DFT results

YLiSTe (P3m1) | MACE-MPA-0 (machine-learned potential) (remark: without LO-TO splitting) | highest zone-center phonon: 362 cm⁻¹
KSrBiBr6 (P312) | r2SCAN meta-GGA (remark: doubtful) | hole mass (harmonic mean over directions): 4.006 m_e
pyrite-type tin dioxide | rVV10 | volume: 11.6 Å³ per atom; vs measured: SnO2 (P42/mnm): volume = 11.91 Å³/atom (diffraction)
aluminum nitride (AlN) (R3m), pressure: 2.5 GPa | r2SCAN meta-GGA | change in volume: -1.142 %
CdTlFI2 (P21/m) | r2SCAN+rVV10 (remark: doubtful: it relaxed to a cell whose proportions differ from the given one's by over 8%) | lowest optical phonon at the zone centre (negative if imaginary): 32.26 cm⁻¹
Ti2HfS6 (P-31m), -1.5% (0001) biaxial strain | B1WC | calculated band gap: 0.92 eV
anti-Ruddlesden–Popper Bi2Ca4O, under +2.25% shear between [001] and [110] | DFT (PBEsol) | energy relative to the unstrained cell: 0.999 meV/atom | shear stress: 0.554 GPa
MgCdO2 (I-42d) | r2SCAN meta-GGA | formation energy: -2.04 eV per atom
SnCu2Au2Sb (R3m) | DFT (PBEsol) | formation energy: 0.07 eV per atom
Al4CuAg (R-3m), constrained to the RuCuAl4 lattice | r2SCAN meta-GGA | mean distance to the nearest neighbour: 2.454 Å | mean distance from the Ag site to its 8 nearest neighbours: 2.570 Å
Al3NiCoRu (P4mm), +2% (001) biaxial strain | HSE12 | volume: 12.4 Å³ per atom
Cu3TaTi4 (P4/mmm) | DFT (PBEsol) | shear modulus (Hill average): 33.13 GPa | Young's modulus (Hill average): 92.27 GPa | elastic constant C11: 165.1 GPa | elastic constant C12: 118.0 GPa | elastic constant C13: 136.8 GPa | elastic constant C33: 194.8 GPa
V2Ta (Cmcm) | r2SCAN meta-GGA | density: 10.50 g/cm³ | mean distance to the nearest neighbour: 2.568 Å | lattice constant a: 3.098 Å | lattice constant b: 12.98 Å | lattice constant c: 4.452 Å | mean distance from the V site to its 8 nearest neighbours: 2.668 Å
SrPbCl2I2 (P-1) | rVV10 | density: 4.740 g/cm³ | mean distance to the nearest neighbour: 3.027 Å | lattice constant a: 6.265 Å | lattice constant b: 9.137 Å | lattice constant c: 9.204 Å | mean distance from the Sr site to its 5 nearest neighbours: 3.092 Å
Al6P5As (C222), +1.6% [010] uniaxial strain | DD-r2SCANH | calculated smallest direct gap: 2.357 eV
ordered Ga0.75Al0.25P (I-42m) | PET-OMat-S (machine-learned potential) | volume: 20.9 Å³ per atom
SrMg2H6 (P4/mmm) | LAK | volume: 12.7 Å³ per atom
D022 NbPd3 (I4/mmm) | rev-vdW-DF2 | lowest optical phonon at the zone centre (negative if imaginary): 150.9 cm⁻¹
AgNaF6 (R-3) | DFT-LDA (remark: doubtful) | hole mass (harmonic mean over directions): 3.686 m_e
TaHf2C2 (R-3m) | DFT (PBEsol) | lowest optical phonon at the zone centre (negative if imaginary): 90.53 cm⁻¹
β-Si3N4 (P63/m), +1% biaxial strain in the (0001) plane | TPSSh | calculated smallest direct gap: 5.602 eV; vs measured: unstrained Si3N4 (γ, spinel, Fd-3m): band gap = 5.05 eV (direct)
In2Al3Sb5 (Imm2) | TASK | calculated band gap: 1.66 eV
YAlSi (Cmcm) | AM05 | calculated band gap: 0.00 eV
B2Al2NAsP2 (C2) | r2SCAN meta-GGA | formation energy: -0.43 eV per atom
ordered SrGa0.5Al3.5 (P-4m2) | HSE06 hybrid DFT | calculated band gap: 0.00 eV
ordered GaP0.5Sb0.5 (P3m1), -1% [1-100] uniaxial strain | PET-OMat-S (machine-learned potential) | volume: 25.2 Å³ per atom
Al3Cu4Hf (P4/mmm), constrained to the HfIr4Al3 lattice | DFT (PBEsol) | mean distance to the nearest neighbour: 2.626 Å | mean distance from the Cu site to its 13 nearest neighbours: 2.782 Å
GeSi3 (P3m1), -2.4% biaxial strain in the (0001) plane | WC | energy relative to the unstrained cell: 16.84 meV/atom | mean in-plane stress, positive in tension: -5.590 GPa
Ni2PdW (I-4m2) | MACE-MPA-0 (machine-learned potential) | bulk modulus: 240 GPa
PtZr2S2Se4 (P3m1) | HISS | calculated smallest direct gap: 1.649 eV
BaSbBi (Cmmm), pressure: 4.5 GPa | WC (remark: doubtful) | density of states within about 0.2 eV of the Fermi level: 0.352 states/eV per atom
BaCu2Si (P63/mmc) | r2SCAN meta-GGA | density of states within about 0.2 eV of the Fermi level: 0.381 states/eV per atom